First-principles data

Calculations on Ge9Sn2Si [Cm] (under uniaxial strain of +1.5% in the [001] direction) with DFT (LDA) yield a DOS within ~0.4 eV of EF of 0.059 states/eV per atom, a strain-induced change in total energy of 1.787 meV atom⁻¹ and a uniaxial stress (+ tensile, − compressive) of 1.597 GPa.

With DFT-HSE06, we obtain for a sheet of MoSeTe a theoretical band gap Eg of 1.6 eV.

With rVV10, we obtain for GeBi2Sb2Te7 [P3m1] a lattice parameter a of 4.418 Å, a c-axis lattice parameter of 24.09 Å, a mass per unit volume of 6.635 g/cm³ and an average distance from each atom to its closest neighbor of 3.095 Å.

Calculations on Nb2AlC MAX phase [P63/mmc] with DFT-PBEsol yield a DOS within ~0.2 eV of EF of 0.395 states/eV per atom.

Experiment gives unstrained K2PtC2 (P-3m1) a highest zone-centre phonon of 1840 cm⁻¹ (powder, Raman). Calculations on K2PtC2 [P-3m1] (+1.8% shear strain between [11-20] and [1-100]) with DFT-PBE (remark: without LO-TO splitting) yield a maximum zone-center phonon frequency (no LO-TO splitting) of 1782 cm^-1.

Calculations on ordered In2S2.5Se0.5 [C2] (1 GPa) with DFT-PBE yield a lattice parameter a of 11.60 Å, a b-axis length of 6.666 Å, a c-axis lattice parameter of 7.164 Å, a mass per unit volume of 5.026 g/cm³, an average distance from each atom to its closest neighbor of 2.582 Å and a shortest center-to-vertex distance in the S coordination polyhedron of 2.561 Å.

Calculations on KTlAl2F8 [Cmmm] (+2% biaxial strain in the (001) plane) with DFT-PBE yield a theoretical band gap Eg of 5.1 eV.

With DFT-PBE, we obtain for Cd3HgZn2Se6 [P3m1] (+0.75% biaxial strain parallel to (0001)) a volume of 28 Å^3/atom.

As measured, SiO2 (phase not stated) has a formation enthalpy of -910.9 kJ/mol (298 K). Calculations on orthorhombic tridymite (SiO2) [C2221] with DFT-PBE yield a formation energy from the elements of -2.8 eV/atom.

With MACE-MPA-0+D3(BJ) (machine-learned potential), we obtain for MgBiSbSe4 [C2/m] a polycrystalline shear modulus in the Voigt-Reuss-Hill approximation of 12.71 GPa, a VRH Young's modulus of 34.02 GPa, a Hill-averaged Poisson ratio of 0.339, a longitudinal sound speed in the polycrystalline material of 2.925 km s⁻¹, an aggregate shear-wave velocity VS of 1.444 km s⁻¹ and an elastic Debye temperature θD of 162.7 K.

Calculations on CoAuCu [P3m1] (at 5 GPa) with rSCAN yield a magnetization M of 0.0 μB/atom.

Calculations on K2TlScBr6 [Fm-3m] (2 GPa) with DFT-HSE06 yield a theoretical minimum direct band gap of 3.422 eV.

With DFT-PBE, we obtain for CoAgAl2 [P4/mmm] (-3.6% biaxial strain parallel to (001)) a DOS within ~0.2 eV of EF of 0.391 states/eV per atom, an average vF of 5.820 10⁵ m/s, a spin polarization near EF of 31.99 % and a largest on-site spin moment of 0.373 μB.

Calculations on InGaPSb [Pmm2] with CHGNet 0.3.0 (machine-learned potential) (remark: doubtful: it relaxed to a cell whose proportions differ from the given one's by over 8%) yield a frequency of the lowest Γ-point optical mode (negative values denote imaginary frequencies) of 44.49 cm^-1.

Calculations on Ga3Nb3N8 [Pm] (-1% biaxial strain parallel to (100)) with DFT-PBE yield a strain-induced change in total energy of 1.564 meV atom⁻¹ and an average in-plane stress (tensile positive) of -1.717 GPa.

With DFT-PBEsol, we obtain for YTaCu2Si4 [P4mm] (+0.8% biaxial strain parallel to (110)) a lattice parameter a of 3.644 Å, a c-axis lattice parameter of 9.448 Å, a mass per unit volume of 6.741 g/cm³, an average distance from each atom to its closest neighbor of 2.515 Å, a shortest center-to-vertex distance in the Cu coordination polyhedron of 2.353 Å and a distance from copper to the furthest atom in its first coordination sphere of 2.593 Å.

With DFT-PBEsol, we obtain for HfTi7Si7Ge [Pm] a DOS within ~0.4 eV of EF of 0.390 states/eV per atom.

Calculations on Cu2AgF3 [P-3m1] with DFT-PBEsol yield a magnetization M of 0.1 μB/atom.

With PBE+D3(BJ), we obtain for BiSbSe3 [Cm] a formation energy from the elements of -0.3 eV/atom.

With r2SCANh, we obtain for Sc3InGa2N6 [P3m1] (-1.2% biaxial strain parallel to (0001)) a theoretical band gap Eg of 2.1 eV.

With SevenNet-0 (machine-learned potential), we obtain for CeO [Fm-3m] (-1.5% biaxial strain in the (111) plane, other dimensions held) a frequency of the lowest Γ-point optical mode (negative values denote imaginary frequencies) of 282.2 cm^-1.

With DFT-r2SCAN, we obtain for V4Co7Ge6 [Im-3m] a magnetization M of 0.7 μB/atom.

With AM05, we obtain for VSi5C6 [P-4m2] (under uniaxial strain of +2.25% in the [001] direction) a DOS within ~0.4 eV of EF of 0.216 states/eV per atom.

With DFT-PBEsol, we obtain for InB2N3 [Cmc21] a mass per unit volume of 5.968 g/cm³, an average distance from each atom to its closest neighbor of 1.667 Å, a lattice parameter a of 2.778 Å, a b-axis length of 16.16 Å, a c-axis lattice parameter of 4.424 Å and an average distance from the In site to its 4 nearest neighbors of 2.152 Å.